{"formula": "rubidium sodium tantalum selenide (RbNa₂TaSe₄)", "sg": "I4̄2m", "xc": "PET-OMat-S (machine-learned potential)", "remark": "without LO-TO splitting", "highest optical phonon frequency at Γ [cm-1]": 267}
{"formula": "AlGaS₂Se", "sg": "Cm", "case": "under biaxial strain of -0.5% in the (100) plane", "xc": "PET-OMAD-S (machine-learned potential)", "remark": "without LO-TO splitting", "highest optical phonon frequency at Γ [cm-1]": 484}
{"formula": "CdK₂GeCl₆", "sg": "R3", "xc": "PET-OMat-S (machine-learned potential)", "remark": "without LO-TO splitting", "highest optical phonon frequency at Γ [cm-1]": 248}
{"formula": "L12 MnPt3", "sg": "Pm-3m", "case": "+0.8% biaxial strain in the (110) plane", "xc": "PET-OMat-S (machine-learned potential)", "remark": "without LO-TO splitting", "highest optical phonon frequency at Γ [cm-1]": 196}
{"formula": "HfSiO4", "sg": "Pnc2", "case": "on the lattice of SiGeO4", "xc": "r²SCAN", "remark": "without LO-TO splitting", "highest optical phonon frequency at Γ [cm-1]": 1124, "experiment": "unstrained HfSiO4 (I41/amd): highest zone-centre phonon = 1018 cm⁻¹ (Raman spectroscopy)"}
{"formula": "Ga₅P₂As₂Sb", "sg": "R3m", "case": "under biaxial strain of -0.5% in the (101̄0) plane", "xc": "r²SCAN", "remark": "without LO-TO splitting", "highest optical phonon frequency at Γ [cm-1]": 375}
{"formula": "InGa3PSb3", "sg": "P3m1", "case": "-1% uniaxial strain along [1-100]", "xc": "r²SCAN", "remark": "without LO-TO splitting", "highest optical phonon frequency at Γ [cm-1]": 319}
{"formula": "LaPt4Al3", "sg": "R-3m", "case": "+0.75% biaxial strain in the (11-20) plane", "xc": "HSE", "remark": "without LO-TO splitting", "highest optical phonon frequency at Γ [cm-1]": 354}